DFT results

Calculations on cesium hexabromotungstate(V) (CsWBr6) in C2/c with r2SCAN+U+rVV10 yield an average volume per atom of 32.2 Å³/atom.
With r2SCAN+U, we obtain for Ba2LuCrO6 in Fm-3m an average volume per atom of 13.6 Å³/atom.
Calculations on ScMg2Ge in P4/mmm with r²SCAN yield an average volume per atom of 19.4 Å³/atom.
Calculations on Cu2NiAsS4 in I-42m with r²SCAN yield an average volume per atom of 18.0 Å³/atom.
With r2SCAN+U, we obtain for Tl3CdFe2F9 in C2 an average volume per atom of 15.4 Å³/atom.
With r2SCAN+U, we obtain for CrSnF4 in C2/c an average volume per atom of 14.6 Å³/atom.
With r²SCAN, we obtain for La8CoIn3 in P63mc an average volume per atom of 31.3 Å³/atom.
With r2SCAN+U, we obtain for Bi2CoO6 in P321 an average volume per atom of 12.3 Å³/atom.
Calculations on CdZn2PBr3 in Pm with r2SCAN+rVV10 yield an average volume per atom of 27.0 Å³/atom.
With r2SCAN+rVV10, we obtain for cesium arsenide (Cs3As) in P63cm an average volume per atom of 45.4 Å³/atom. In the lab, it shows a volume of 46.77 Å³/atom (293 K, diffraction).
Calculations on MgGa6Al in P4/mmm with r²SCAN yield an average volume per atom of 17.5 Å³/atom.
Calculations on Mn2Ni5Ga in I4/mmm with r²SCAN yield an average volume per atom of 11.5 Å³/atom.